- CdZnS2 (P-4m2, tetragonal), -1% uniaxial deformation along [110]: DFT (LDA) conduction-band effective mass 0.14 m_0
- In2GaN3 (P-3m1), +2.25% biaxial strain in the (10-10) plane, other dimensions held: PBE0@PBE calculated E_g (direct) 1.899 eV
- L12 Pd3Fe (Pm-3m): DFT-PBE Debye temperature from elastic constants 341.2 K
- Hf3Ge3N8 (R3): rev-vdW-DF2 calculated E_g (direct) 1.231 eV
- KLaTi2O6 (Amm2, orthorhombic): MACE-MPA-0 (machine-learned potential) lowest zone-center optical phonon frequency (negative if imaginary) 58.02 cm⁻¹
- IrMn (P4/mmm, tetragonal), under biaxial strain of -2.4% in the (001) plane: SCAN DOS within ~0.4 eV of E_F 0.954 states/eV per atom, maximum local spin moment 2.858 Bohr magnetons, energy difference ΔE with respect to the unstrained lattice 18.27 meV per atom, mean in-plane stress σ_∥ (positive = tensile) -10.15 GPa
- WMoS3Se (P3m1, trigonal), at 1 GPa: PBE+D3(BJ) calculated bandgap 0.7 eV
- WMoS4 (P-6m2, hexagonal), under biaxial strain of +1.5% in the (0001) plane: r2SCAN+rVV10 calculated bandgap 0.7 eV; vs experimental value: unstrained WMoS4 (alloy, P63/mmc): band gap 1.4 eV (photoluminescence at ambient conditions)